Computed values

| crystal | space group | case | theory | result | experiment |
|---|---|---|---|---|---|
| Cd₂STe | P3m1 | - | DFT (PBEsol) | theoretical bandgap 0.00 eV | - |
| hcp Rh(0001) slab | - | 10.8 Å thick layer | PET-OMat-S (machine-learned potential) | E_surf 2.04 J m-2 | - |
| rhombohedral Sb2Se3 | R-3m | sheet, 1 layer | r²SCAN+rVV10 | valence band maximum below the vacuum level 5.57 eV | Sb2Se3 (orthorhombic, Pbnm setting, Pnma): ionisation energy = 5.13 eV ((100) face, XPS valence band edge and secondary electron cut-off) |
| WNbSe₄ | Cm | ultrathin sheet, 2-layer slab | r²SCAN+D3(BJ) | mean nearest-neighbour (NN) spacing 2.543 Å; distance between the outermost atomic planes 9.815 Å; mean interlayer d-spacing 6.407 Å | - |
| Nb₂LiNaO₆ | R3 | neutral Li interstitial, 40-atom host supercell, chemical potentials taken from the elemental phases | SevenNet-l3i5+D3(BJ) (machine-learned potential) | ΔEf -1.64 eV | - |
| NbTaCN(112̄0) slab | R3m | 9.5 Å thick layer | DFT (PBE) | E_surf 2.63 J m-2 | - |
| TiHfSi₄ | Amm2 | neutral Ti-site vacancy, 30-site supercell | DFT (PBEsol) | average nearest-neighbor outward relaxation at the defect site -0.092 Å; maximum host-atom displacement 0.158 Å | - |
| BaCdPF | P4/nmm | - | MACE-MPA-0 (machine-learned potential) | atomic volume 23.3 Å^3/atom | - |